Simulation summary

## BiTaSe4 (Cm), -1% biaxial strain in the (100) plane
PBE+D3(BJ) results
volume: 24.7 Å³/atom

## alpha-cristobalite silicon(IV) oxide
SevenNet-0 (machine-learned potential) results
volume: 15.4 Å³/atom
observed: volume 14.35 Å³/atom (diffraction)

## VLi8O6 (R-3, rhombohedral)
PBEsol results
remark: doubtful
density of states within about 0.4 eV of the Fermi level: 0.242 states/eV per atom
spin polarisation near the Fermi level: 99.92 %

## K2NiF4-type RuBa2O4, +2% axial strain in the [100] direction
PBEsol results
density of states within about 0.2 eV of the Fermi level: 0.555 states/eV per atom
energy relative to the unstrained cell: 1.453 meV/atom
uniaxial stress, positive in tension: 2.003 GPa

## Ga2InSb3 (Imm2, orthorhombic), under 1 GPa pressure
PBEsol results
lattice constant a: 4.386 Å
lattice constant b: 13.16 Å
lattice constant c: 6.209 Å
density: 5.740 g/cm³
mean distance to the nearest neighbour: 2.655 Å
mean distance from the Sb site to its 4 nearest neighbours: 2.689 Å

## AlBNP (P-6m2, hexagonal), +4.5% [1-100]/[11-20] shear strain
PET-MAD-S 1.6+D3(BJ) (machine-learned potential) results
remark: without LO-TO splitting
highest zone-center phonon frequency: 1057 cm-1

## Ni2CoIrSi4 (Pm, monoclinic), using the IrPdNi2Si4 cell parameters
PBE results
density of states within about 0.2 eV of the Fermi level: 0.364 states/eV per atom

## HfSnS4 (P-3m1), +2.4% biaxial strain in the (0001) plane, other dimensions held
PBE+D3(BJ) results
energy relative to the unstrained cell: 12.50 meV/atom
mean in-plane stress, positive in tension: 3.580 GPa